Simulation summary

Calculations on monoclinic Zr-Ti-Pt compound ZrTiPt$_{10}$ in C2/m, monoclinic with DFT-r2SCAN yield a volume of 15.6 Å³ per atom.

Calculations on rhombohedral Ni-In compound Ni$_6$In in R$\bar{3}$, rhombohedral with DFT-HSE06 (remark: doubtful: the cell isn't fully relaxed) yield a volume of 13.1 Å³ per atom.

Calculations on In4Sb3Se in Pmm2 with mBEEF yield a volume of 27.5 Å³ per atom.

With PBEsol+D3, we obtain for tetragonal carbon dioxide in P4$_2$/mnm, tetragonal a volume of 12.9 Å³ per atom. In the lab, CO2 (Pa-3) shows a volume of 14.82 Å³/atom (150 K, diffraction).